First-principles data

| crystal | space group | system | method | remark | result | measured |
|---|---|---|---|---|---|---|
| TiNbSi₄ | Amm2 | - | PET-MAD-S 1.6 (machine-learned potential) | without LO-TO splitting | highest zone-center phonon frequency 458 cm⁻¹ | - |
| K6TaNbSe16 | C2 | - | SevenNet-0 (machine-learned potential) | - | volume 32 Å³ per atom | - |
| K₄HBr₃ | P4/mmm | - | PBE+D3 | - | formation energy -1.5 eV per atom | - |
| CrTiN₂ | P4/mmm | under uniaxial strain of +3.6% in the [001] direction | PW91 | - | density of states within about 0.2 eV of the Fermi level 0.359 states/eV per atom; mean Fermi velocity 5.378 10⁵ m/s; spin polarisation near the Fermi level -10.30 %; largest spin moment on one atom 2.284 μB | - |
| In₃GaSe₃S | P3m1 | (0001)-plane biaxial strain: +0.5% | PBE+D3(BJ) | - | volume 27 Å³ per atom | - |
| AsNbO₄ | P1̄ | - | DFT (r2SCAN) | - | lowest optical phonon at the zone centre (negative if imaginary) 68.58 cm⁻¹; mean electronic relative permittivity 4.839; long-wavelength refractive index (mean over directions) 2.200 | - |
| YScGaN₃ | P3m1 | - | SevenNet-l3i5 (machine-learned potential) | - | shear modulus (Hill average) 74.59 GPa; Young's modulus (Hill average) 197.5 GPa; elastic constant C11 305.5 GPa; elastic constant C12 145.4 GPa; elastic constant C13 108.9 GPa; elastic constant C33 342.1 GPa | - |
| YMg | Pm3̄m | fixed YZn cell | DFT (PBEsol) | without LO-TO splitting | highest zone-center phonon frequency 289 cm⁻¹ | - |
| YNbPt₂ | Amm2 | - | DFT (PBEsol) | - | volume 19 Å³ per atom | - |
| NbPt2 | Immm | - | MACE-MPA-0 (machine-learned potential) | - | volume 16 Å³ per atom | volume 15.60 Å³/atom (diffraction) |
| InGa₂P₃ | I4̄m2 | - | SevenNet-0 (machine-learned potential) | - | bulk modulus 69 GPa | - |
| Li₂ZrTeO₆ | R3 | - | DFT (PBEsol) | doubtful | calculated smallest direct gap 3.224 eV | - |
| cubic PbTiO₃ | Pm3̄m | Pmmm initial structure | hybrid DFT (HSE06) | - | calculated band gap 2.7 eV | - |
| Ga3P2Sb | P3m1 | on the lattice of In3P2Sb | hybrid DFT (HSE06) | - | calculated band gap 0.0 eV | Ga3P2Sb (alloy, F-43m): band gap 1.65 eV (film) |
| antiperovskite Sr₃PbO | - | - | DFT (LDA) | - | formation energy -1.8 eV per atom | - |
| ZrSnS₄ | - | atomically thin sheet | RPBE | - | ionization potential 6.6 eV | - |
| GeSiN₂O | Cm | uniaxially strained by +3% along [010], zero transverse strain | HSE06@PBE | - | calculated smallest direct gap 4.624 eV | - |
| cubic Laves phase YAl₂ | - | (001)-plane biaxial strain: +0.5% | DFT (PBE) | - | lowest optical phonon at the zone centre (negative if imaginary) 153.4 cm⁻¹ | - |
| HfFe₂ | Fd3̄m | - | DFT (r2SCAN) | - | net magnetic moment 1.2 μB per atom | saturation moment per atom 0.973 μB (MgCu2 type) |
| TiPd₆Ge₃Si₃ | P3m1 | - | DFT (r2SCAN) | not the ground state | net magnetic moment 0.1 μB per atom | - |
| gamma′-Fe₄C | - | - | PET-OMat-S (machine-learned potential) | - | shear modulus (Hill average) 47.15 GPa; Young's modulus (Hill average) 131.2 GPa; elastic constant C11 313.4 GPa; elastic constant C12 143.5 GPa; elastic constant C44 31.10 GPa | - |
| Pb₂ZrTiO₆ | P4/mmm | under an applied pressure of 6 GPa | hybrid DFT (HSE06) | - | calculated band gap 2.8 eV | - |
| HfMo₂Si₂ | I4/mmm | fixed HfNi₂Si₂ cell | DFT (PBE) | - | resistivity times mean free path, ρλ (along c) 9.527 10⁻¹⁶ Ω m² | - |
| HfNb₃N₄ | P6̄m2 | -2.25% biaxial (101̄0) strain at constant perpendicular cell length | DFT (PBEsol) | doubtful | energy relative to the unstrained cell 29.17 meV/atom | - |